Fe7Co (P4/mmm) was studied in MS0, where its density of states within about 0.4 eV of the Fermi level equals 0.607 states/eV per atom, its spin polarisation near the Fermi level equals 35.22 % and its largest spin moment on one atom equals 2.569 μB. Fe_Al (site 3 of 3) in In3Al3P5Sb (Pm, No. 6) (1 out of 6) was studied in HSE06 (remark: doubtful: the moment doesn't fit the electron count, so bands are partly filled on this k-mesh), where its computed widest gap near the Fermi level equals 0.823 eV, its computed gap between filled and empty levels equals 0.000 eV, its net spin moment of the cell equals 4 μB and its largest spin moment on one atom equals 3.446 μB. Within r2SCAN, Ti2MoPt (P4/mmm, No. 123) is found to have a lattice constant a of 3.173 Å, a lattice constant c of 6.193 Å, a density of 10.30 g/cm³, a mean distance to the nearest neighbour of 2.712 Å and a mean distance from Ti to its 14 nearest neighbours of 2.907 Å. Within r2SCAN, LaY3Sn4 (Cm, No. 8) is found to have a density of 6.348 g/cm³, a mean distance to the nearest neighbour of 3.091 Å, a lattice constant a of 9.148 Å, a lattice constant b of 8.689 Å, a lattice constant c of 6.230 Å and a β of the conventional cell of 111.5 °. ScCo2Sn (P4/mmm) was studied in PBEsol, where its volume equals 14.4 Å³/atom. As measured, ScCo2Sn (Fm-3m) has a volume of 14.81 Å³/atom (diffraction). Neutral Ti_Sn in Ti3Sn (Pm-3n, No. 223) (32-site supercell) was studied in v2-sregTM, where its density of states within about 0.4 eV of the Fermi level equals 1.458 states/eV per atom. Mg2Ge3O8 (C2/m) was studied in PBEsol, where its mean electron mass equals 0.33 m_e. PdCu3 (I4/mmm, No. 139) was studied in PET-OMat-S (machine-learned potential), where its volume equals 12.8 Å³/atom. In the lab, PdCu3 (P4/mmm) shows a volume of 12.50 Å³/atom (diffraction).